GeCN<sub>3</sub>H<sub>6</sub>I<sub>3</sub> [P2<sub>1</sub>/c, #14] by r2SCAN+rVV10 => elastic shear modulus 4 GPa, Young's modulus 11 GPa
Al<sub>2</sub>SiTe [P-4m2, #115] by r2SCAN+rVV10 => elastic shear modulus 34 GPa, Young's modulus 85 GPa
La2Cu(SeO3)4 [P21/c] by DFT-r2SCAN => elastic shear modulus 22 GPa, Young's modulus 58 GPa
Cu2CoO4 [Fd-3m] by r2SCAN+U => elastic shear modulus 66 GPa, Young's modulus 177 GPa
ZrTaC<sub>2</sub> [R-3m, #166] by DFT (LDA) => elastic shear modulus 216 GPa, Young's modulus 522 GPa
ZnScGaO4 [R3m] by DFT-r2SCAN => elastic shear modulus 69 GPa, Young's modulus 184 GPa
Cd(C<sub>6</sub>H<sub>4</sub>N<sub>5</sub>)<sub>2</sub>·2H<sub>2</sub>O [P2<sub>1</sub>/c, #14] by r2SCAN+rVV10 => elastic shear modulus 11 GPa, Young's modulus 29 GPa
KInTe2 [I4/mcm] by r2SCAN+rVV10 => elastic shear modulus 14 GPa, Young's modulus 34 GPa
HfTi<sub>2</sub>C<sub>2</sub> [C2/c, #15] by DFT-r2SCAN => elastic shear modulus 123 GPa, Young's modulus 301 GPa
Tm<sub>3</sub>Pd<sub>4</sub>Ge<sub>4</sub> [Immm, #71] by DFT-r2SCAN => elastic shear modulus 65 GPa, Young's modulus 167 GPa
HfZnAl [Cmmm, #65] by DFT-r2SCAN => elastic shear modulus 77 GPa, Young's modulus 188 GPa
Co<sub>10</sub>SnB<sub>3</sub> [Fm-3m, #225] by DFT-r2SCAN => elastic shear modulus 81 GPa, Young's modulus 217 GPa
Tc<sub>2</sub>N [P6<sub>3</sub>/mmc, #194] by DFT-r2SCAN => elastic shear modulus 181 GPa, Young's modulus 466 GPa
TeSe<sub>5</sub> [C2, #5] by r2SCAN+rVV10 => elastic shear modulus 12 GPa, Young's modulus 31 GPa
LaCoB<sub>5</sub>O<sub>10</sub> [P2<sub>1</sub>/c, #14] by r2SCAN+U => elastic shear modulus 78 GPa, Young's modulus 200 GPa
Nb3Rh7 [C2/m] by r2SCAN+rVV10 => elastic shear modulus 128 GPa, Young's modulus 331 GPa
LaMnSi [P4/nmm, #129] by DFT-PBEsol => elastic shear modulus 21 GPa, Young's modulus 57 GPa
ReNi<sub>2</sub> [Immm, #71] by DFT-r2SCAN => elastic shear modulus 127 GPa, Young's modulus 333 GPa
TiZnAl<sub>2</sub> [P4/mmm, #123] by DFT-r2SCAN => elastic shear modulus 90 GPa, Young's modulus 214 GPa
ZrNiCd [Cmcm, #63] by DFT-r2SCAN => elastic shear modulus 49 GPa, Young's modulus 128 GPa
ZnC<sub>4</sub>H<sub>2</sub>O<sub>4</sub>·2H<sub>2</sub>O [P2<sub>1</sub>/c, #14] by r2SCAN+rVV10 => elastic shear modulus 23 GPa, Young's modulus 59 GPa
ordered CuTe<sub>0.75</sub>Se<sub>0.25</sub> [Pmm2, #25] by DFT-r2SCAN => elastic shear modulus 11 GPa, Young's modulus 27 GPa
Sn5O2(PO4)2 [P-1] by DFT-r2SCAN => elastic shear modulus 12 GPa, Young's modulus 30 GPa
wurtzite AlN [P63mc] by DFT-PBEsol => elastic shear modulus 119 GPa, Young's modulus 298 GPa; vs measured: shear modulus 130 GPa (polycrystal, ultrasonic), Young's modulus 310 GPa (hexagonal)